DFT results

[HSE06@PBE] AlGa5P4As2 in P3m1: theoretical E_g (direct) = 1.558 eV
[HSEsol] HfZr4O10 in R-3m, (0001)-plane biaxial strain: +2%, cell clamped out of plane: theoretical E_g (direct) = 5.175 eV
[HSE06@PBE] SiBr4 in P-43m: theoretical E_g (direct) = 4.824 eV
[r2SCAN meta-GGA] Ca3SrF8 in Pm-3m: theoretical E_g (direct) = 7.814 eV
[HSE06 hybrid DFT] Mg3ZnSe4 in Cmmm: theoretical E_g (direct) = 1.569 eV
[DFT-LDA] layered MnLi2O3 in C2/m, +1.6% [010] uniaxial strain, lateral dimensions fixed: theoretical E_g (direct) = 1.498 eV [expt.: unstrained MnLi2O3 (C2/m): band gap 2.17 eV (powder, diffuse reflectance)]
[HSE06@PBE] ZnGeO2 in P4/nmm: theoretical E_g (direct) = 3.028 eV
[PW91] cubic cobalt(II,III) oxide, (111)-plane biaxial strain: +2.4%, cell clamped out of plane: theoretical E_g (direct) = 0.255 eV
[r2SCAN meta-GGA] Zn2SeTe in P2, +2.4% equibiaxial strain in (100): theoretical E_g (direct) = 1.070 eV [expt.: unstrained ZnSe0.5Te0.5 (alloy, F-43m): band gap 2.3 eV]
[HSE06 hybrid DFT] PbPS3, sheet, +2% biaxial strain in its plane: theoretical E_g (direct) = 2.784 eV
[r2SCAN meta-GGA] ZnCdCaS3 in P3m1, +2% equibiaxial strain in (0001): theoretical E_g (direct) = 1.896 eV
[HSE06@PBE] Sn2SbS2Cl3 in Cmc21: theoretical E_g (direct) = 1.566 eV
[PBE0@PBE] Ta2O5 (tantalum pentoxide) in Pbam: theoretical E_g (direct) = 5.599 eV [expt.: Ta2O5 (Amm2): band gap 4.0 eV (powder, diffuse reflectance)]
[B3LYP] wurtzite SiGe in P63mc: theoretical E_g (direct) = 1.680 eV
[DFT-LDA] ZnMgO2 in R-3m, +2% [1-100] uniaxial strain, lateral dimensions fixed: theoretical E_g (direct) = 2.773 eV [expt.: ZnMgO2 (alloy, P63mc): band gap 4.5 eV (film)]
[B3LYP] ScYLa2O6 in Amm2: theoretical E_g (direct) = 5.583 eV
[HSE06@PBE] HfZrO4 (HZO) in I41/a: theoretical E_g (direct) = 6.306 eV
[HSE06+D3(BJ)] CuP2 (copper diphosphide) in P21/c, +2.4% [010] uniaxial strain, lateral dimensions fixed: theoretical E_g (direct) = 1.511 eV
[GGA-PBEsol] Cd3S2Se in P31m: theoretical E_g (direct) = 0.830 eV
[HSE06 hybrid DFT] Li2SbNbO6 in Amm2: theoretical E_g (direct) = 3.090 eV
[PBE0@PBE] GaInS2, 2D sheet, uniaxial ΔL/L_0 = +1.5% along the in-plane direction orthogonal to a shortest lattice vector: theoretical E_g (direct) = 3.556 eV
[GGA-PBEsol] BaSrTi2O6 in P4/mmm, +2.4% uniaxial strain along [100], other dimensions held: theoretical E_g (direct) = 1.835 eV [expt.: BaSrTi2O6 (alloy, Pm-3m): smallest direct gap 3.96 eV (film, optical transmittance)]
[r2SCAN meta-GGA] LiLaTi2O6 in I-42m, at 3 GPa: theoretical E_g (direct) = 2.550 eV
[HSE06 hybrid DFT] TiSiO4 (titanium orthosilicate) in Cmmm, at the lattice parameters of SnSiO4: theoretical E_g (direct) = 2.458 eV